Calculated properties

crystal	symmetry	case	theory	remark	result	experimental value
monoclinic Al2 In4 N3 P3	Cm	-	DFT (PBE)	-	formation enthalpy -0.16 eV per atom	-
monoclinic HfO2	P21/c	(010) surface, 5.2 Å film	DFT (PBE)	-	ionization potential (IP) 3.64 eV	-
hexagonal B4 Hf1 Ti1	P6/mmm	neutral B vacancy, calculated in a cell of 24 atoms	SCAN	-	density of states within about 0.4 eV of the Fermi energy 0.240 states/eV per atom	-
rhombohedral Hf1 Se6 Zr2	R-3	2D sheet, 3-layer	PBE+D3(BJ)	doubtful: the gap is so narrow that the bands may be inverted	hole effective mass (harmonic mean over directions) 0.178 m₀	-
wurtzite MgTe	-	-	HSEsol	-	calculated largest energy gap near the Fermi level 3.217 eV; calculated energy of the lowest unoccupied state relative to the highest occupied state 3.217 eV	band gap = 3.49 eV (β, wurtzite, direct)
Ga5 In1 Se6	-	2D sheet	SevenNet-l3i5 (machine-learned potential)	-	average two-dimensional elastic modulus E2D 44.69 N/m	-
trigonal Al1 In1 P1 Sb1	P3m1	(11-20) face, 4.3 Å thick layer	DFT (PBE)	-	mean distance to the closest neighbouring atom 2.463 Å; geometric slab thickness excluding atomic radii 3.284 Å; shortest nearest-neighbor distance 2.317 Å	-
triclinic Mo2 O8 Ti1 V1	P-1	-	BLYP	doubtful: it includes the strain energy of another functional's geometry	formation enthalpy -2.40 eV per atom	-
Sn2AsPCl2	Pm	-	r²SCAN+D3(BJ)	-	V/N 29.5 Å³ per atom	-
rhombohedral Ga1 In1 N2	R-3m	Mg substituting for In, on 1 of 7 sublattice sites	DFT (PBE)	-	calculated largest energy gap near the Fermi level 0.896 eV; calculated energy of the lowest unoccupied state relative to the highest occupied state 0.000 eV	In0.5Ga0.5N (alloy, wurtzite, P63mc): band gap = 1.75 eV (film, 295 K, optical absorption)
monoclinic Ca1 Si2	C2/m	Sr substituting for Ca, on 1 of 12 sublattice sites	r2SCAN meta-GGA	-	density of states within about 0.4 eV of the Fermi energy 0.243 states/eV per atom	-
rhombohedral Bi1 La1 O6 Ti2	R32	-	LAK	-	density of states within about 0.4 eV of the Fermi energy 0.461 states/eV per atom	-
monoclinic Mn1 P1 Se3	C2/m	2D sheet, 2-layer	DFT-LDA	-	magnetic moment 0.93 Bohr magnetons per atom	-
delta′-NbN	P63/mmc	(10-10) surface, 5.1 Å film	DFT (PBEsol)	-	γ_surf 2.48 J/m^2	-
Heusler Co2MnSi	-	(110) face, 3.9 Å thick layer	DFT-LDA	-	γ_surf 2.58 J/m^2	-
CaF2	Fm-3m	neutral F vacancy, 24-atom cell	DFT (PBE)	doubtful	cell spin magnetic moment 0.000 μB; maximum site-projected spin moment 0.000 μB	-